| compound | symmetry | method | cell volume per atom [Å^3/atom] | observed |
|---|---|---|---|---|
| GaHg2CuTe4 | I-42m, tetragonal | r2SCAN+rVV10 | 31 | - |
| Ca2Pd5Zn12 | R-3m | r2SCAN meta-GGA | 16 | - |
| Ti2CuTe4 | Fd-3m, cubic | r2SCAN+rVV10 | 26 | - |
| FeBaO4 | Pnma, orthorhombic | r2SCAN+U | 15 | volume 15.08 Å³/atom (diffraction) |
| InZn2Ag3 | Pmmn, orthorhombic | r2SCAN meta-GGA | 17 | - |
| GaAgSc | P-6m2, hexagonal | r2SCAN meta-GGA | 18 | - |
| Pt3Ce7 | P6_3mc, hexagonal | r2SCAN meta-GGA | 28 | - |
| Ce2SeBr2 | R-3m, rhombohedral | r2SCAN+rVV10 | 31 | - |
| Ba3Zr2VO9 | C2/m | r2SCAN+U | 14 | - |
| V4C2SbAs | P-6m2, hexagonal | r2SCAN meta-GGA | 13 | - |
| MgSrSi2 | Pnma, orthorhombic | r2SCAN meta-GGA | 23 | - |
| Sn2In3AuCa3 | P-62m, hexagonal | r2SCAN meta-GGA | 26 | - |
| NpNBr | R-3m | r2SCAN+rVV10 | 21 | - |
| Ba2Pd6SnSb | C2/m | r2SCAN meta-GGA | 24 | - |
| MoZnSr2O6 | P2_1/c, monoclinic | r2SCAN meta-GGA | 12 | MoZnSr2O6 (I4/m): volume 12.46 Å³/atom (diffraction) |
| ordered Zr0.5Ti0.5CoIrZn | P-4m2, tetragonal | r2SCAN meta-GGA | 14 | - |
| Na3FeH7 | P42/mnm | r2SCAN meta-GGA | 10 | - |
| NbMo8 | I4/mmm | r2SCAN meta-GGA | 16 | - |
| Zn5PtY6 | Cmmm, orthorhombic | r2SCAN meta-GGA | 22 | - |
| Ni2MgCaGe2 | P-3m1, trigonal | r2SCAN meta-GGA | 17 | - |
| Ga2AgRh4Fe | P4/mmm, tetragonal | r2SCAN meta-GGA | 14 | - |
| NaPb2BiCl8 | P2/m | r2SCAN+rVV10 | 30 | - |
| Co7Se8 | P3121 | r2SCAN meta-GGA | 16 | - |
| NpY3Na4Se8 | R-3m, rhombohedral | r2SCAN+rVV10 | 26 | - |
| SbI2Cl | Imm2, orthorhombic | r2SCAN+rVV10 | 38 | - |
| Al6ZnNi5 | Cmmm, orthorhombic | r2SCAN meta-GGA | 12 | - |
| In2ScY | Fm-3m, cubic | r2SCAN meta-GGA | 24 | - |
| Mn7Si3O14 | P2_1, monoclinic | r2SCAN+U | 11 | - |
| SnMgSr2 | Fm-3m, cubic | r2SCAN meta-GGA | 34 | - |
| CaSrSiS4 | P2_1/m, monoclinic | r2SCAN meta-GGA | 24 | - |
| ordered Ga0.2Al0.8 | R-3m, rhombohedral | r2SCAN meta-GGA | 16 | - |
| Au2SrSi | Cmcm, orthorhombic | r2SCAN meta-GGA | 22 | - |